Within r²SCAN, Cr substituting for Ti in TiCu2Al (Fm-3m) (1 in 8) is found to have a cell length a of 5.977 Å, an avg. dopant–NN distance (8 neighbors) of 2.609 Å and a relative variation of the volume per atom of -0.161 %.
A lutetium-for-vanadium substitution in rutile VO2 (1/8 substitution) was studied in r²SCAN, where its cell length a equals 4.573 Å, its c-axis length equals 2.919 Å, its avg. dopant–NN distance (6 neighbors) equals 2.156 Å and its relative variation of the volume per atom equals 4.635 %.
Within r²SCAN, Mo2TiZrSi4 (Pmm2, No. 25) is found to have a cell length a of 3.047 Å, a b-axis lattice constant of 7.873 Å and a c-axis length of 5.260 Å.
Within HSE, a phosphorus-for-oxygen substitution (site 6 of 7) in Zn2SeMoO7 (P21, No. 4) (1/28 substitution) is found to have a cell length a of 5.181 Å, a b-axis lattice constant of 8.798 Å, a c-axis length of 7.481 Å, an average distance from the impurity site to its closest neighbour of 2.333 Å and a relative variation of the volume per atom of 6.868 %.
A silver-for-palladium substitution in Pd2La2O5 (P42/m, No. 84) (1/8 substitution) was studied in HSE, where its cell length a equals 6.701 Å, its c-axis length equals 5.636 Å, its avg. dopant–NN distance (4 neighbors) equals 2.153 Å and its relative variation of the volume per atom equals 0.733 %.
Measurements on Sn2Ru (I4/mcm) find a = 6.389, c = 5.693 Å (diffraction). Within r²SCAN, Sn2Ru (I4/mcm, No. 140) is found to have a cell length a of 6.379 Å, a c-axis length of 5.771 Å, a mass density of 9.572 g/cm3, an average nearest-neighbor distance of 2.790 Å and a closest atom–atom distance of 2.790 Å.
Within r²SCAN, Sn2Mo (I4/mcm, No. 140) is found to have a cell length a of 6.788 Å and a c-axis length of 5.411 Å.
A fluorine-for-carbon substitution in GaV2C MAX phase (1/8 substitution) was studied in r²SCAN, where its cell length a equals 2.891 Å, its c-axis length equals 13.10 Å, its avg. dopant–NN distance (6 neighbors) equals 2.220 Å and its relative variation of the volume per atom equals 0.618 %.
GaS (C2/m, No. 12) was studied in r²SCAN+D3(BJ), where its cell length a equals 16.00 Å, its b-axis lattice constant equals 3.579 Å and its c-axis length equals 9.395 Å.
Au substituting for Zn in chalcopyrite ZnSnAs2 (I-42d) (1 in 8) was studied in r²SCAN, where its cell length a equals 5.857 Å, its c-axis length equals 11.86 Å, its avg. dopant–NN distance (4 neighbors) equals 2.517 Å and its relative variation of the volume per atom equals 0.536 %.
Within r²SCAN, Cu substituting for Hg in HgSe (P42/mnm) (1 in 16) is found to have a cell length a of 7.461 Å, a c-axis length of 4.363 Å, an avg. dopant–NN distance (4 neighbors) of 2.417 Å and a relative variation of the volume per atom of -2.583 %.
Within HSE, Zn8S5SeTe2 (P3m1, No. 156) is found to have a cell length a of 3.989 Å and a c-axis length of 26.12 Å.
SnCdCu2Se3Te (Cm, No. 8) was studied in r²SCAN, where its cell length a equals 8.431 Å, its b-axis lattice constant equals 8.405 Å, its c-axis length equals 7.182 Å and its lattice angle β of the conventional cell equals 125.4 degrees.
A niobium-for-tungsten substitution in WCaO4 (C2/c, No. 15) (1/4 substitution) was studied in r²SCAN, where its cell length a equals 7.447 Å, its b-axis lattice constant equals 11.28 Å, its c-axis length equals 5.267 Å, its avg. dopant–NN distance (4 neighbors) equals 1.866 Å and its relative variation of the volume per atom equals -0.377 %.
Within r²SCAN, SrCu2AsSb (P4/nmm) is found to have a cell length a of 4.457 Å, a c-axis length of 10.34 Å, a mass density of 6.651 g/cm3, an average nearest-neighbor distance of 2.717 Å and a closest atom–atom distance of 2.500 Å.
A mercury-for-gallium substitution in GaIrFe6 (R-3m, No. 166) (1/4 substitution) was studied in GGA-PBEsol, where its cell length a equals 4.092 Å, its c-axis length equals 19.98 Å, its avg. dopant–NN distance (8 neighbors) equals 2.573 Å and its relative variation of the volume per atom equals 1.910 %.
Within GGA-PBEsol, a titanium-for-calcium substitution (next to 12 Al, 3 Ba and 1 Ca) in Al8Ca3Ba (P3m1, No. 156) (1/9 substitution) is found to have a cell length a of 5.678 Å, a c-axis length of 9.218 Å, an avg. dopant–NN distance (16 neighbors) of 3.318 Å and a relative variation of the volume per atom of -2.166 %.
Within HSE, a selenium-for-sulfur substitution (site 1 of 2) in Zn7S2Te5 (R3m, No. 160) (Se doping level: 25%) is found to have a cell length a of 4.222 Å, a c-axis length of 72.32 Å, an avg. dopant–NN distance (4 neighbors) of 2.525 Å and a relative variation of the volume per atom of 0.930 %.
Within HSE, a platinum-for-silver substitution (4-fold site) in Ag2SiS3 (P21/c, No. 14) (Pt doping level: 12.5%) is found to have a cell length a of 6.626 Å, a b-axis lattice constant of 6.952 Å, a c-axis length of 13.00 Å, an avg. dopant–NN distance (4 neighbors) of 2.476 Å and a relative variation of the volume per atom of 1.158 %.
Within r²SCAN+rVV10, a nickel-for-titanium substitution in 1T-TiS2 (P-3m1, No. 164) (1/9 substitution) is found to have a cell length a of 3.393 Å, a c-axis length of 5.755 Å, an avg. dopant–NN distance (6 neighbors) of 2.307 Å and a relative variation of the volume per atom of -0.791 %.
Within r²SCAN, a niobium-for-hafnium substitution in Ta5HfN6 (P-3m1, No. 164) (1/4 substitution) is found to have a cell length a of 2.923 Å, a c-axis length of 17.65 Å, an avg. dopant–NN distance (6 neighbors) of 2.273 Å and a relative variation of the volume per atom of -0.377 %.
Within r²SCAN, an antimony-for-zinc substitution (site 1 of 3) in Zn6HgCdSe8 (P-42m, No. 111) (Sb doping level: 8.33%) is found to have a cell length a of 5.814 Å, a c-axis length of 11.86 Å, an avg. dopant–NN distance (4 neighbors) of 2.824 Å and a relative variation of the volume per atom of 3.438 %.
Within r²SCAN, a silver-for-magnesium substitution in AlPt2Mg (I4/mmm, No. 139) (1/8 substitution) is found to have a cell length a of 4.086 Å, a c-axis length of 7.094 Å, an avg. dopant–NN distance (12 neighbors) of 2.789 Å and a relative variation of the volume per atom of 0.311 %.
A scandium-for-tantalum substitution in ZnFe4Ta (F-43m, No. 216) (1/4 substitution) was studied in r²SCAN, where its cell length a equals 6.774 Å, its avg. dopant–NN distance (16 neighbors) equals 2.862 Å and its relative variation of the volume per atom equals 1.797 %.
Experimentally, BaVS3 (C2221) has a = 6.757, b = 11.487, c = 5.599 Å (diffraction, on the paper's own axes). Experimentally, BaVS3 (hexagonal, P63/mmc) has a density of 4.28 g/cm³ (X-ray diffraction). Within r²SCAN, BaVS3 (C2221) is found to have a cell length a of 6.691 Å, a b-axis lattice constant of 11.78 Å, a c-axis length of 5.675 Å, a mass density of 4.226 g/cm3, an average nearest-neighbor distance of 2.493 Å and a closest atom–atom distance of 2.242 Å.
Within r²SCAN, Al2CuCo2IrMn2 (P-4m2, No. 115) is found to have a cell length a of 4.154 Å, a c-axis length of 5.880 Å, a mass density of 8.794 g/cm3, an average nearest-neighbor distance of 2.535 Å and an average distance from Cu to its 8 nearest neighbors of 2.541 Å.
An iron-for-manganese substitution in Mn4MoTi (F-43m, No. 216) (1/16 substitution) was studied in r²SCAN, where its cell length a equals 6.643 Å, its avg. dopant–NN distance (6 neighbors) equals 2.361 Å and its relative variation of the volume per atom equals -0.205 %.
Within HSE, CsClF (I4/mmm, No. 139) is found to have a cell length a of 4.295 Å, a c-axis length of 19.30 Å, a mass density of 3.496 g/cm3, an average nearest-neighbor distance of 2.481 Å and a closest atom–atom distance of 2.048 Å.
A chlorine-for-selenium substitution (site 1 of 2) in Y8C3NSe4 (R-3m, No. 166) (1/8 substitution) was studied in r²SCAN, where its cell length a equals 7.463 Å, its c-axis length equals 19.63 Å, its avg. dopant–NN distance (6 neighbors) equals 2.953 Å and its relative variation of the volume per atom equals -0.486 %.
La4N2O3 (C2/m) was studied in r²SCAN, where its cell length a equals 12.21 Å, its b-axis lattice constant equals 3.696 Å and its c-axis length equals 9.390 Å.
Within r²SCAN, a hydrogen-for-oxygen substitution (5-fold site) in orthorhombic CaGeO3 perovskite (H doping level: 4.17%) is found to have a cell length a of 5.308 Å, a b-axis lattice constant of 7.507 Å, a c-axis length of 5.278 Å, an avg. dopant–NN distance (2 neighbors) of 1.911 Å and a relative variation of the volume per atom of 1.534 %.
Al substituting for Pt in Fe6PtNi2 (C2/m) (1 in 4) was studied in GGA-PBEsol (remark: doubtful: the cells may differ in a second way, such as a distortion that only some of them made, so their differences needn't come from the stated change), where its cell length a equals 12.02 Å, its b-axis lattice constant equals 3.969 Å, its c-axis length equals 4.761 Å, its avg. dopant–NN distance (12 neighbors) equals 2.575 Å and its relative variation of the volume per atom equals -0.775 %.